Simulation summary

- monoclinic Cd2Pt6Si [C2/m, no. 12]: PBEsol average volume per atom 16.6 A^3/atom
- orthorhombic ordered PbGeS0.5Se1.5 [Cmmm, no. 65]: PBEsol average volume per atom 24.6 A^3/atom
- orthorhombic Br (bromine) [Cmce, no. 64]: rev-vdW-DF2 average volume per atom 30.8 A^3/atom; vs measured: volume 32.99 Å³/atom (170 K, diffraction)
- orthorhombic RbLi2BrCl2 [Immm, no. 71], -0.8% uniaxial strain along [010]: r²SCAN average volume per atom 24.5 A^3/atom
- orthorhombic Fe3Ni [Cmmm, no. 65]: r²SCAN average volume per atom 11.5 A^3/atom
- orthorhombic CaVO3 [Pnma, no. 62], at 8 GPa: PBEsol (remark: doubtful) average volume per atom 10.1 A^3/atom
- Cd3Hg2Zn3S8 [P3m1]: PBEsol average volume per atom 22.8 A^3/atom
- trigonal CaCu5As4 [P-3m1, no. 164]: r²SCAN average volume per atom 17.4 A^3/atom
- tetragonal CsCd4Bi3 [P4/mmm, no. 123]: r²SCAN average volume per atom 34.3 A^3/atom
- CdTlN3O6 [R3]: HSE06 average volume per atom 14.5 A^3/atom; vs measured: volume 14.07 Å³/atom (diffraction)
- Mo2Nb2CN [P3m1]: OFR2 average volume per atom 13.0 A^3/atom
- monoclinic ordered Y3Sc0.5In0.5N4 [P2/m, no. 10], +0.8% uniaxial strain along [100]: PBEsol average volume per atom 13.8 A^3/atom
- orthorhombic MnFeCo3Ni3 [Cccm, no. 66], +2% biaxial strain in the (001) plane: MACE-MPA-0 (machine-learned potential) average volume per atom 11.5 A^3/atom
- rhombohedral EuNi4Sb2 [R-3m, no. 166]: PBEsol average volume per atom 16.8 A^3/atom
- orthorhombic Ti5MoFe6 [Immm, no. 71], +1.2% uniaxial strain along [100]: PBEsol average volume per atom 12.5 A^3/atom
- monoclinic ordered Ga0.875Al0.125N [Cm, no. 8], at 8 GPa: PBEsol average volume per atom 10.8 A^3/atom